DFT results

GGA-PBEsol run on Si2GeSn (space group Pmm2), B(Si) (next to 2 Ge and 2 Si), biaxial ε∥ = +1.5% on (001) ≡ {001}_tet, 25% B finished: lattice constant a = 4.117 Å, lattice constant b = 4.142 Å, lattice constant c = 5.383 Å, mean distance from the doped site to its 4 nearest neighbours = 2.144 Å, change in volume per atom = -5.704 %
r²SCAN run on LaAuAsH (space group P3m1), Se(As), 1/8 substitution finished: lattice constant a = 4.395 Å, lattice constant c = 4.544 Å, mean distance from the doped site to its 3 nearest neighbours = 2.912 Å, change in volume per atom = 0.857 %
GGA-PBEsol run on BaSr2Mg (space group C2/m), Mn substituting for Mg, 1 in 8 finished: lattice constant a = 8.356 Å, lattice constant b = 8.361 Å, lattice constant c = 11.13 Å, mean distance from the doped site to its 8 nearest neighbours = 3.514 Å, change in volume per atom = -1.298 %
GGA-PBEsol run on Sr2Ag4ZnSn3 (space group C222), Ba(Sr), 1/6 substitution finished: lattice constant a = 6.526 Å, lattice constant b = 6.556 Å, lattice constant c = 11.20 Å, mean distance from the doped site to its 16 nearest neighbours = 3.603 Å, change in volume per atom = 0.905 %
r²SCAN run on La3PAs2 (space group Immm) finished: lattice constant a = 4.349 Å, lattice constant b = 6.155 Å, lattice constant c = 13.05 Å, density = 5.678 g/cm³, mean distance to the nearest neighbour = 3.062 Å, shortest distance between two atoms = 3.045 Å
r²SCAN run on CaBe2N2 (space group I4/mcm), As substituting for N, 1 in 16 finished: lattice constant a = 5.649 Å, lattice constant c = 6.975 Å, mean distance from the doped site to its 3 nearest neighbours = 2.002 Å, change in volume per atom = 6.197 %
r²SCAN run on CaZn (space group P6_3/mmc), Li(Zn) (site 2 of 2), 1/16 substitution (remark: doubtful: the k-mesh, or the interpolation on it, may be too coarse) finished: lattice constant a = 4.358 Å, lattice constant c = 14.11 Å, mean distance from the doped site to its 3 nearest neighbours = 2.572 Å, change in volume per atom = 0.141 %
HSE06 run on elpasolite Cs2NaSbCl6 finished: lattice constant a = 10.88 Å [expt.: a = 10.778 Å (X-ray powder diffraction)]
r²SCAN run on Ga7P3As3Sb (space group Imm2), Si(Ga) (site 7 of 7), 1/14 substitution finished: lattice constant a = 4.022 Å, lattice constant b = 3.999 Å, lattice constant c = 39.02 Å, mean distance from the doped site to its 4 nearest neighbours = 2.343 Å, change in volume per atom = -0.068 %
r²SCAN run on InAuSb2 (space group P3m1) finished: lattice constant a = 4.338 Å, lattice constant c = 7.785 Å, density = 7.268 g/cm³, mean distance to the nearest neighbour = 2.713 Å, shortest distance between two atoms = 2.675 Å
r²SCAN run on 9R-barium ruthenate (space group R-3m), S(O) (site 2 of 2), 1/18 substitution finished: lattice constant a = 5.797 Å, lattice constant c = 21.80 Å, mean distance from the doped site to its 2 nearest neighbours = 2.319 Å, change in volume per atom = 3.222 %
r2SCAN+rVV10 run on WMoO6 (space group Pm), Cl(O) (site 1 of 6), 1/24 substitution finished: lattice constant a = 4.015 Å, lattice constant b = 3.706 Å, lattice constant c = 7.115 Å, mean distance from the doped site to its 2 nearest neighbours = 2.396 Å, change in volume per atom = 4.220 %
r²SCAN run on V7Co (space group Im-3m), Ti(V) (next to 8 V), 1/28 substitution finished: lattice constant a = 5.893 Å, mean distance from the doped site to its 8 nearest neighbours = 2.595 Å, change in volume per atom = 0.818 %
rVV10 run on Ta2NbWS8 (space group P3m1) finished: lattice constant a = 3.327 Å, lattice constant c = 24.69 Å
r²SCAN run on CrAuSe4 (space group P2/m) finished: lattice constant a = 5.088 Å, lattice constant b = 3.715 Å, lattice constant c = 7.201 Å
r2SCAN+D3(BJ) run on CaAgSeCl (space group R-3m), Mg substituting for Ag, 1 in 8 finished: lattice constant a = 4.249 Å, lattice constant c = 37.21 Å, mean distance from the doped site to its 7 nearest neighbours = 2.817 Å, change in volume per atom = 0.323 %
r2SCAN+D3(BJ) run on digallium pentatelluride (Ga2Te5) (space group C2/m) finished: lattice constant a = 13.36 Å, lattice constant b = 4.176 Å, lattice constant c = 9.937 Å, density = 5.764 g/cm³, mean distance to the nearest neighbour = 2.664 Å, β of the conventional cell = 126.1 ° [expt.: Ga2Te5 (tetragonal, I4/m): density = 5.85 g/cm³]
r²SCAN run on Chevrel-phase Mo6TlS8, Cl(S) (3-fold site), 1/16 substitution finished: lattice constant a = 9.348 Å, lattice constant c = 11.72 Å, mean distance from the doped site to its 3 nearest neighbours = 2.464 Å, change in volume per atom = 0.841 %
r²SCAN run on TaPd2 (space group Immm), Cd(Ta), 1/9 substitution finished: lattice constant a = 2.936 Å, lattice constant b = 3.768 Å, lattice constant c = 8.484 Å, mean distance from the doped site to its 12 nearest neighbours = 2.834 Å, change in volume per atom = 0.732 %
r²SCAN run on Y4AgIn (space group P4/mmm), Cu(Ag), 1/4 substitution finished: lattice constant a = 3.571 Å, lattice constant c = 13.16 Å, mean distance from the doped site to its 8 nearest neighbours = 3.070 Å, change in volume per atom = -0.871 %
r²SCAN run on TiTa2Nb5 (space group I4/mmm), Zr(Ti), 1/4 substitution finished: lattice constant a = 4.678 Å, lattice constant c = 13.21 Å, mean distance from the doped site to its 8 nearest neighbours = 2.911 Å, change in volume per atom = 0.904 %
r²SCAN run on Ti6CuGa2 (space group P-62m), Mg(Ti) (12-fold site), 1/18 substitution finished: lattice constant a = 7.334 Å, lattice constant c = 3.129 Å, mean distance from the doped site to its 12 nearest neighbours = 2.914 Å, change in volume per atom = 0.424 %
r²SCAN run on Mg7Au (space group Fm-3m), Li(Mg) (next to 12 Mg), 1/56 substitution finished: lattice constant a = 8.704 Å, mean distance from the doped site to its 12 nearest neighbours = 3.062 Å, change in volume per atom = -0.427 %
r²SCAN run on Mg2Ag2In (space group P4/mbm), Ga(In), 1/6 substitution finished: lattice constant a = 7.531 Å, lattice constant c = 3.454 Å, mean distance from the doped site to its 14 nearest neighbours = 3.196 Å, change in volume per atom = -0.905 %